Calculated properties

| Crystal | Space group | Case | experiment | Method | Remark | Cell volume per atom [Å³/atom] |
|---|---|---|---|---|---|---|
| silver | Im-3m | uniaxial [001] strain of +2.4% | unstrained Ag (Fm-3m): volume = 17.06 Å³/atom (diffraction) | OFR2 | - | 16.8 |
| Hg5S3Se2 | Cm | - | - | r2SCAN | - | 27.5 |
| Pt₃Mn₄ | R3 | external pressure of 15 GPa | - | r2SCAN | not the ground state; doubtful | 14.0 |
| PtPdGeSi | P4mm | - | - | rSCAN | - | 15.2 |
| ordered Ba₀.₅Sr₀.₅TiO₃ | R3m | - | - | PBEsol | - | 12.2 |
| BaCaRuInO₆ | F-43m | - | - | SevenNet-l3i5 (machine-learned potential) | not the ground state | 13.8 |
| L12 VPd₃ | - | all spins aligned parallel | VPd3 (I4/mmm): volume = 14.34 Å³/atom (diffraction) | r2SCAN | - | 14.7 |
| Bi₂Si₂O₇ | Fd-3m | - | - | TM | - | 11.0 |
| C₆H₇IO₃ | P1 | - | - | HSE06+D3 | - | 11.1 |
| Ag5Li3 | P4/mmm | +1% biaxial strain in the (110) plane | - | r2SCAN+D3(BJ) | - | 17.1 |
| Ti₄CoCu₈Al₃ | P4/mmm | - | - | EAM (force field) | doubtful: it relaxed to a cell whose proportions differ from the given one's by over 8% | 14.3 |
| SrCaAgN | Cmcm | - | - | PBEsol | - | 21.6 |